Calculated properties

cubic ScPdSn (#216) by GGA-PBEsol (remark: without LO-TO splitting) => ω_max(Γ) 210 cm⁻¹
monoclinic WTiV2O8 (#10), external pressure of 8 GPa by revPBE => average DOS within approximately ±0.4 eV of the Fermi level 0.445 states/eV per atom, spin polarization near the Fermi level 77.83 %, maximum spin magnetic moment on a single atom 1.324 μB
h-boron nitride (#194) by GW (G₀W₀@PBE) => computed min. direct gap 5.107 eV; vs experiment: BN (hexagonal (layered), P63/mmc): smallest direct gap 6.42 eV (film, 300 K, photocurrent excitation spectroscopy)
orthorhombic ordered AgI0.5Br0.5 (#44) by GFN1-xTB (tight binding) => computed band gap E_g 1.50 eV
β-titanium tribromide by GGA-PBE (remark: doubtful) => average DOS within approximately ±0.2 eV of the Fermi level 0.634 states/eV per atom, spin polarization near the Fermi level 63.86 %
hexagonal Sc3Al (#194) by GGA-PBE => ρ 3.091 g/cm³, average distance from each atom to its closest neighbor 3.065 Å, unit-cell edge length a 6.313 Å, length of lattice vector c 5.039 Å, average Sc-site bond length (12 nearest neighbors) 3.139 Å
Ga2AlP2As (Imm2) by GGA-PBEsol => average volume per atom 21.0 A^3/atom
tetragonal NdMn9Si2 (#141) by GGA-PBE => unit-cell edge length a 9.889 Å, length of lattice vector c 6.324 Å
tetragonal zirconium dioxide (ZrO2) (#141), in the TiO2 lattice by GGA-PBEsol (remark: doubtful) => directional harmonic mean hole mass ⟨1/m_h*⟩⁻¹ 0.925 m0
trigonal GeSi2 (#156), -0.8% (11-20) biaxial strain by GGA-PBEsol => computed min. direct gap 1.108 eV
monoclinic Ir2PdNiSi4 (#6), +4.5% [100]/[010] shear strain by GGA-PBE => computed band gap E_g 0.00 eV
Y2ScInN4 (R3m) by PET-OMat-S (machine-learned potential) (remark: without LO-TO splitting) => ω_max(Γ) 577 cm⁻¹